We ran HSE on YScNb3C4 (space group Cm) (+1.2% biaxial strain in the (001) plane) and found that its mean atomic volume is 13.6 Å3/atom.
When CdClI (space group P-1) (Cm order with 58% unlike pairs) is calculated with PBEsol+D3, the mean atomic volume is 28.7 Å3/atom.
When triclinic C2Cl16Si6 (space group P-1) (under an applied pressure of 3 GPa) is calculated with r2SCAN+D3(BJ)-ATM, the mean atomic volume is 21.2 Å3/atom.
When hexagonal WSe2 (space group P-6m2) (under an applied pressure of 2 GPa) is calculated with PET-OMAD-S+D3(BJ) (machine-learned potential), the mean atomic volume is 19.9 Å3/atom. When WSe2 (P63/mmc) at ambient pressure is measured, the volume is 20.26 Å³/atom (diffraction).
When CeLi2In (space group Fm-3m) is calculated with AM05, the mean atomic volume is 20.8 Å3/atom.
When SrGeBr6 (space group Fm-3m) is calculated with rev-vdW-DF2, the mean atomic volume is 42.3 Å3/atom.
When CsCr5Se8 (space group C2/m) (at 2 GPa) is calculated with GGA-PBEsol, the mean atomic volume is 20.5 Å3/atom.
We ran r2SCAN+rVV10 on Sn4S3Se (space group Amm2) (at 1.5 GPa) and found that its mean atomic volume is 23.7 Å3/atom.
When UNi2 (space group Cmcm) is calculated with optPBE-vdW, the mean atomic volume is 15.6 Å3/atom. When UNi2 (P63/mmc) is measured, the volume is 14.69 Å³/atom (diffraction).
We ran GGA-PBEsol on trigonal Au3Ag4Cu2In3 (space group P3m1) and found that its mean atomic volume is 17.3 Å3/atom.
We ran MACE-MPA-0 (machine-learned potential) on rhombohedral GaAl3P3Sb (space group R3m) and found that its mean atomic volume is 22.7 Å3/atom.
When orthorhombic Sc3CuO (space group Cmcm) (under an applied pressure of 6 GPa) is calculated with GGA-PBEsol, the mean atomic volume is 14.8 Å3/atom.
When orthorhombic Pd3Cu3Au2 (space group Cmmm) (+2% (001) biaxial strain) is calculated with WC, the mean atomic volume is 14.3 Å3/atom.
We ran LDA on monoclinic VBr3 (space group C2/m) and found that its mean atomic volume is 24.9 Å3/atom.
We ran bond-order (force field) on hexagonal ZnTe (space group P63mc) (starting from P63mc structure 2) and found that its mean atomic volume is 27.4 Å3/atom. In the lab, ZnTe (F-43m) shows a volume of 28.22 Å³/atom (diffraction).
When Ag6BiAsO8 (space group R3) is calculated with TM, the mean atomic volume is 13.9 Å3/atom.
We ran rVV10 on monoclinic C2H6Cd (space group P21/c) (under an applied pressure of 0.5 GPa) and found that its mean atomic volume is 9.9 Å3/atom. When C2H6Cd (P21/c) at ambient pressure is measured, the volume is 11.16 Å³/atom (150 K, diffraction).
When orthorhombic SnPbTi2O6 (space group Amm2) is calculated with GGA-PBEsol, the mean atomic volume is 12.4 Å3/atom.
When trigonal SrPb2Te3 (space group P-3m1) is calculated with PET-OMat-S (machine-learned potential), the mean atomic volume is 36.5 Å3/atom.
When triclinic Cu2CdSiSeS3 (space group P1) is calculated with r²SCAN, the mean atomic volume is 20.0 Å3/atom.
When Bi2InO4F (space group C2/m) (+0.8% biaxial strain in the (001) plane) is calculated with r²SCAN, the mean atomic volume is 14.2 Å3/atom.
When Hf2MoC2N (space group Imm2) is calculated with r²SCAN, the mean atomic volume is 11.6 Å3/atom.
When KInSe (space group Cmcm) is calculated with r²SCAN, the mean atomic volume is 31.6 Å3/atom.
We ran rVV10 on A15 V3Ir and found that its mean atomic volume is 13.9 Å3/atom. In the lab, it shows a volume of 13.70 Å³/atom (diffraction).